Calculated properties

According to DFT-r2SCAN, CuAl2O4 (I41/amd) has a crystal density of 4.62 g cm⁻³, a ΔE vs. competing phases of 61 meV/atom and an atomisation energy per atom of 5.72 eV per atom. When CuAl2O4 (spinel, Fd-3m) is measured, the density is 4.55 g/cm³ (X-ray density).
According to DFT-r2SCAN, Li2AuCl3 (R-3m, No. 166) has a total magnetic moment per atom of 0.0 μ_B/atom.
According to r2SCAN+rVV10, rock-salt ZrSe (Fm-3m, No. 225) has a volume of 20 Å^3/atom.
At the DFT-PBE level, simple cubic germanium (Pm-3m, No. 221) shows a calculated energy gap of 0.0 eV.
At the DFT-r2SCAN level, Pb(OH)I (C2/m) shows a volume of 22 Å^3/atom. Measurements on Pb(OH)I (Pnma) find a volume of 21.56 Å³/atom (diffraction).
According to DFT-r2SCAN, Y4O4S3 (Amm2) has a total magnetic moment per atom of 0.0 μ_B/atom.
At the DFT-PBE level, NaMgSi (P4/nmm, No. 129) shows a total magnetic moment per atom of 0.0 μ_B/atom.
At the r2SCAN+rVV10 level, LaRu2P2 (I4/mmm, No. 139) shows a volume of 18 Å^3/atom.
At the DFT-HSE06 level, BaAu2O4 (I4_1/a, No. 88) shows a calculated energy gap of 3.1 eV.
According to r2SCAN+rVV10, KCrO2(AsO4) (P-1) has a shear modulus of elasticity of 18.5 GPa and a modulus of elasticity of 47.9 GPa.
According to DFT-PBE, bismuth oxide (Pccn, No. 56) has a volume of 20 Å^3/atom. When it is measured, the volume is 17.62 Å³/atom (293 K, diffraction).
At the DFT-r2SCAN level, NiPS3 (C2/m) shows a heat of formation of -0.4 eV per atom.
At the r2SCAN+U level, RbTiF5 (P2_1, No. 4) shows a volume of 16 Å^3/atom.
At the r2SCAN+U level, Na2CdO2 (Cc) shows a total magnetic moment per atom of 0.0 μ_B/atom.
According to DFT-r2SCAN, rhodium vanadate (P2_1/c, No. 14) has a heat of formation of -1.8 eV per atom.
At the DFT-r2SCAN level, K3Ba3VAs4 (P6_3mc, No. 186) shows a volume of 34 Å^3/atom.
According to r2SCAN+rVV10, PbPtCl6 (R-3) has a total magnetic moment per atom of 0.0 μ_B/atom.
At the DFT-r2SCAN level, Li4SmTl4Pb (P4/m, No. 83) (remark: 4f levels left out) shows a calculated energy gap of 0.0 eV.
At the DFT-r2SCAN level, barium aluminate (Ama2, No. 40) shows a calculated energy gap of 4.7 eV. In the lab, BaAl2O4 (P63) shows a band gap of 5.8 eV (approximate).
At the DFT-r2SCAN level, KV2F6 (Fm-3m, No. 225) shows a volume of 14 Å^3/atom.
According to r2SCAN+rVV10, tungsten dichloride dioxide (Fmm2, No. 42) (treated as non-magnetic) has a heat of formation of -1.8 eV per atom. When WO2Cl2 (phase not stated) is measured, the formation enthalpy is -791 kJ/mol (single crystal).
At the r2SCAN+rVV10 level, Cs2PdBr5 (Cmcm) (remark: the magnetic order is undecided) shows a total magnetic moment per atom of 0.0 μ_B/atom.
At the r2SCAN+U level, MnP2O5F2 (C2, No. 5) shows a total magnetic moment per atom of 0.0 μ_B/atom.
According to the RPA on formation and cohesion (on PBEsol's orbitals), Ba2LaAl2NbO9 (P-3m1, No. 164) has a formation energy from exact exchange plus RPA correlation (EXX+RPA) of -3.28 eV per atom.
At the DFT-PBE level, K4I3Cl (Pm-3m, No. 221) shows a volume of 43 Å^3/atom.
At the DFT-r2SCAN level, Pb7Th3Si6O25 (P3, No. 143) shows a crystal density of 7.37 g cm⁻³ and an atomisation energy per atom of 6.00 eV per atom.
At the r2SCAN+U level, Ba4Co2Sc2O11 (Cm, No. 8) shows a volume of 15 Å^3/atom.
According to r2SCAN+U, bismuth ferrite (P4_1, No. 76) has a total magnetic moment per atom of 0.0 μ_B/atom. Experiment gives BiFeO3 (perovskite) a saturation moment per atom of 0.01 μB (in a saturating field, 5 K, weak ferromagnetism of canted antiferromagnet, epitaxial film, SQUID magnetometry).
According to DFT-PBE, LaAu (Pnma, No. 62) has a volume of 28 Å^3/atom.
According to optB86b-vdW, SbI3Br2Cl6 (P-1, No. 2) has a crystal density of 3.71 g cm⁻³ and a ΔE vs. competing phases of 16 meV/atom.
According to r2SCAN+U, Li2Fe4O7 (P-1, No. 2) has a largest atom-resolved magnetic moment of 3.91 Bohr magnetons, a J_s of 0.00 T and an energetic preference for ferromagnetism over the lowest-lying alternative ordering of -128 meV per magnetic atom.
At the DFT-r2SCAN level, PmMg12Bi9 (Immm, No. 71) (remark: 4f moments left out) shows a total magnetic moment per atom of 0.0 μ_B/atom.